{"formula": "NaAlS2", "sg": "R3m", "xc": "DFT-r2SCAN", "optical absorption threshold at 10 per micron [eV]": 4.113, "optical reflectance for 589 nm light [%]": 16.17, "n(589 nm)": 2.345, "589 nm extinction coefficient": 0.000, "n(193 nm)": 2.586, "193 nm extinction coefficient": 1.717}
{"formula": "In3GaAl3P7", "sg": "R3m", "case": "+2% biaxial strain in the (0001) plane, other dimensions held", "xc": "DFT-HSE06", "⟨d_NN⟩ [Å]": 2.432, "shortest bond length from P to its first coordination sphere [Å]": 2.371, "longest P–X distance (X = first-shell neighbor) [Å]": 2.576}
{"formula": "CoAuInSb", "sg": "P2/m", "case": "Pm order with 67% unlike pairs", "xc": "DFT-r2SCAN", "density ρ [g/cm^3]": 10.36, "⟨d_NN⟩ [Å]": 2.638}
{"formula": "Pb2HgSe3", "sg": "Immm", "xc": "MACE-MPA-0 (machine-learned potential)", "V/N [Å³/atom]": 28.1}
{"formula": "Co4Ir", "sg": "C2/m, #12", "xc": "DFT-PBEsol", "formation energy per atom [eV/atom]": 0.06}
{"formula": "2H-CuO2Y", "xc": "evGW0@r2SCAN", "calculated direct band gap [eV]": 4.302, "median optical transition energy [eV]": 8.786}
{"formula": "AlMg3Sc4", "sg": "P4/mmm, #123", "xc": "DFT-HSE06", "remark": "without LO-TO splitting", "highest optical phonon frequency at Γ [cm⁻¹]": 276}
{"formula": "F6MnTl", "sg": "R-3, #148", "xc": "DFT-PBEsol", "calculated energy band gap [eV]": 0.00}
{"formula": "BaBr6V", "sg": "R-3, #148", "xc": "PBEsol+DMFT", "calculated energy band gap [eV]": 0.00}
{"formula": "LiBa2O6Br", "sg": "Fm-3m", "xc": "DFT-PBEsol", "minimum optical phonon frequency ω_min at the Γ point (imaginary modes negative) [cm⁻¹]": 125.2, "n_e − n_o": 0.000}
{"formula": "Co2O6PdRh", "sg": "R3, #146", "case": "R3 order with 50% unlike pairs", "xc": "DFT-PBEsol", "formation energy per atom [eV/atom]": -0.85}
{"formula": "silica", "sg": "P6_322, #182", "case": "-1.6% uniaxial strain along [0001]", "xc": "rigid-ion Morse (force field)", "remark": "doubtful", "strain-induced change in total energy [meV/atom]": 2.735, "σ (uniaxial, tension positive) [GPa]": -3.205}
{"formula": "xenon tetrafluoride", "sg": "I4/m, #87", "xc": "PET-MAD-S 1.6+D3(BJ) (machine-learned potential)", "compression modulus [GPa]": 17}
{"formula": "silver chromium thiophosphate", "sg": "P2/c, #13", "xc": "PBEsol+DMFT", "remark": "not the ground state", "calculated energy band gap [eV]": 1.10, "experiment": "optical gap = 1.32 eV (300 K, absorption onset from transmission and reflection)"}
{"formula": "Rh3Pd2", "sg": "R-3m", "xc": "DFT-r2SCAN", "lattice parameter along the a axis [Å]": 2.721, "c [Å]": 33.31, "density ρ [g/cm^3]": 12.17, "⟨d_NN⟩ [Å]": 2.682}
{"formula": "Ag2Ba2O2Te2Zn", "sg": "I4/mmm, #139", "xc": "DFT-PBEsol", "arithmetic mean of the Voigt and Reuss shear moduli [GPa]": 29.57, "modulus of elasticity (Hill average) [GPa]": 76.72, "elastic tensor component C11 [GPa]": 107.0, "elastic tensor component C12 [GPa]": 67.55, "elastic tensor component C13 [GPa]": 44.92, "elastic tensor component C33 [GPa]": 68.08}